DFT results

Q: What does DFT (LDA) give for CoAl3 [#123] ((001) in-plane biaxial strain of +0.8%)?
A: The mean density of states in a window of roughly ±0.2 eV centred on EF is 0.470 states/eV per atom, the mean carrier speed at the Fermi energy is 5.567 10⁵ m/s, the strain-induced change in total energy is 1.543 meV/atom and the direction-averaged in-plane stress σip (positive for tension) is 1.893 GPa.

Q: What does DFT-PBEsol give for a freestanding sheet of NiCl2?
A: The cell length a is 3.415 Å, the average nearest-neighbour interatomic distance is 2.357 Å, the thickness excluding van der Waals radii is 2.581 Å, the shortest Ni–neighbor distance in the first coordination shell is 2.357 Å and the maximum first-shell Ni–neighbour separation r_max is 2.357 Å.

Task: estimate the SevenNet-0 (machine-learned potential) result for Pb2TiSnO6 [#123].
Answer: ΔEf -1.9 eV atom⁻¹

Task: estimate the DFT-r2SCAN result for ScTe [P63/mmc] (+3% uniaxial strain along [0001]).
Answer: cell length a 4.089 Å, c-axis lattice parameter 14.18 Å, density ρ 5.582 g/cm^3, average nearest-neighbour interatomic distance 2.934 Å, shortest Te–neighbor distance in the first coordination shell 2.916 Å and maximum first-shell Te–neighbour separation r_max 2.989 Å
As measured, unstrained ScTe (P63/mmc) has a = 4.097, c = 13.602 Å (293 K, diffraction). As measured, unstrained ScTe (hexagonal, P63/mmc) has a density of 5.65 g/cm³ (298 K).

Q: What does DFT-PBE give for GeSi3C6 [#8]?
A: The cell length a is 16.90 Å, the cell length b is 2.824 Å, the c-axis lattice parameter is 4.277 Å, the density ρ is 3.841 g/cm^3, the average nearest-neighbour interatomic distance is 1.721 Å and the angle β between the conventional lattice vectors a and c is 104.2 °.

Task: estimate the DFT-PBE result for Mg4Ge2SnSiN8 [P1] (+0.75% shear strain between [001] and [100]).
Answer: theoretical energy gap 2.4 eV

Q: What does DFT-PBEsol give for TaCo2Cu [#156]?
A: The mean density of states in a window of roughly ±0.2 eV centred on EF is 0.993 states/eV per atom, the mean carrier speed at the Fermi energy is 2.768 10⁵ m/s, the degree of spin polarisation around EF is -47.65 % and the largest single-site spin moment (m_max) is 1.640 Bohr magnetons.

Task: estimate the revPBE result for PtAu [P-6m2] (+2.25% biaxial strain in the (0001) plane) (remark: without LO-TO splitting).
Answer: highest-frequency Γ mode without LO–TO splitting 156 cm^-1

Q: What does PET-MAD-S 1.6 (machine-learned potential) give for Sn5STe4 [#139]?
A: The elastic constant C44 is 9.23 GPa, the Poisson's ratio (Hill) is 0.283, the longitudinal acoustic velocity (polycrystalline average) is 3.307 km s⁻¹, the speed of sound (shear waves, polycrystal) is 1.819 km s⁻¹ and the θD^el is 191.9 K.

Q: What does DFT-PBEsol give for CuBaF3 [#221] (remark: doubtful)?
A: The mean density of states in a window of roughly ±0.2 eV centred on EF is 0.129 states/eV per atom.

Q: What does DFT-PBEsol give for Y2SSe2 [#187]?
A: The V/N is 29 Å^3/atom.

Q: What does HSEsol give for TiO2 [#62]?
A: The theoretical lowest direct bandgap is 4.854 eV.
When TiO2 (anatase, I41/amd) is measured, the smallest direct gap is 3.98 eV (experiment quoted from earlier work).

Q: What does GLLB-SC give for Mo4S7Se [#6] (+2.25% [010] uniaxial strain, lateral dimensions fixed)?
A: The theoretical lowest direct bandgap is 1.632 eV.

Q: What does DFT-r2SCAN give for ZrN [#194] (remark: without LO-TO splitting)?
A: The highest-frequency Γ mode without LO–TO splitting is 467 cm^-1.

Task: estimate the DFT-r2SCAN result for TiW [#123].
Answer: V/N 17 Å^3/atom

Task: estimate the DFT-PBE result for InAlSb2 [#160] (uniaxially strained by -2% along [0001]).
Answer: V/N 33 Å^3/atom

Task: estimate the DFT-PBEsol result for alpha-LiGaO2 (uniaxially strained by -1.2% along [11-20]).
Answer: static dielectric constant ε0 16
When unstrained LiGaO2 (Pna21) is measured, the static permittivity is 8.5 (for longitudinal-wave transducer element).

Task: estimate the MACE-MPA-0 (machine-learned potential) result for TaSiC2 [P63mc] (+4.5% uniaxial strain along [1-100], other dimensions held).
Answer: strain-induced change in total energy 19.84 meV/atom and uniaxial stress σ (positive in tension) 11.14 GPa

Task: estimate the revPBE result for VMn5Co4 [#123] (remark: doubtful).
Answer: net spin moment 1.6 μB/atom

Task: estimate the LDA (VWN) result for CaMg2Bi2 [#164].
Answer: electron effective mass m* 0.03 m_e

Task: estimate the MACE-MPA-0 (machine-learned potential) result for W2MoSi6 [C222] (+1.6% biaxial strain in the (100) plane).
Answer: V/N 14 Å^3/atom

Task: estimate the DFT-r2SCAN result for Ga2AlAs2Sb [#156].
Answer: V/N 25 Å^3/atom

Q: What does DFT-PBE give for CaGeSn2O6 [P4/mmm]?
A: The theoretical energy gap is 1.5 eV.

Q: What does PET-MAD-S 1.6+D3(BJ) (machine-learned potential) give for Ruddlesden-Popper Sr2TiO4 [I4/mmm] (+1.5% biaxial strain in the (100) plane)?
A: The V/N is 14 Å^3/atom.
As measured, unstrained Sr2TiO4 (I4/mmm) has a volume of 13.58 Å³/atom (diffraction).